crystal  space group  measured  theory  remark  energy of formation [eV/atom]
Rb2CaCd2Te4  C2/m  -  PBEsol+D3  doubtful: it includes the strain energy of another functional's geometry  -1.0
Rb2MgSiS4  I-42m  -  PBEsol  -  -1.2
ZrTiO4Br4  C2  -  MACE-MPA-0+D3(BJ) (machine-learned potential)  -  -1.6
InAlNSb  P3m1, no. 156  -  PET-OMat-S (machine-learned potential)  -  0.0
Pd2CuZn  P4mm, no. 99  -  PET-MAD-S 1.6 (machine-learned potential)  doubtful: it relaxed to a cell whose proportions differ from the given one's by over 8%  -0.3
RbGeAs  P3m1, no. 156  -  r2SCAN  -  -0.4
MgSe2  C2/m  -  PBEsol  -  -0.7
RhAl3S6  R-3  -  PBEsol  -  -0.9
lanthanum orthoantimonate (LaSbO4)  I41/a, no. 88  -  r²SCAN+D3(BJ)-ATM  -  -2.6
Ga3ScO6  R-3, no. 148  -  r2SCAN  -  -2.4
Hf2SiAs3  P-4m2, no. 115  -  LDA  doubtful: it includes the strain energy of another functional's geometry  -0.8
rhombohedral perovskite lanthanum cobaltate  -  formation enthalpy = -1232 kJ/mol (powder, 298.15 K, acid solution calorimetry)  PBEsol  -  -2.3
Li5VO5  C2/m, no. 12  -  r²SCAN+D3(BJ)-ATM  -  -2.3
beryllium telluride (BeTe)  F-43m, no. 216  -  HSE06  doubtful: it includes the strain energy of another functional's geometry  -0.5
Pd2Au2Al  I4/mmm, no. 139  -  PET-OMAD-S (machine-learned potential)  -  -0.5
Ru3InSiGe  I4/mmm  -  PBEsol  -  -0.3
Y2LiSb4  P-4m2, no. 115  -  HSE06  -  -0.8
TiWVC3  P3m1, no. 156  -  SevenNet-l3i5 (machine-learned potential)  -  -0.5
Sc3LiIn3Si2  P-62m, no. 189  -  r²SCAN+D3(BJ)-ATM+SOC  -  -0.5
Zn5S3Se2  R-3m, no. 166  -  PET-MAD-S 1.6 (machine-learned potential)  -  -0.6
Ca2IrRhN2  Pmmm  -  rMS-RPBEl  -  -0.4
YSc2AlN4  R-3m, no. 166  -  r²SCAN+D3(BJ)-ATM  -  -1.9
BaPd2Ga  R-3m  -  BEEF-vdW  -  -0.7
Sc2Ge2S7  C2/m, no. 12  -  PBEsol  -  -0.9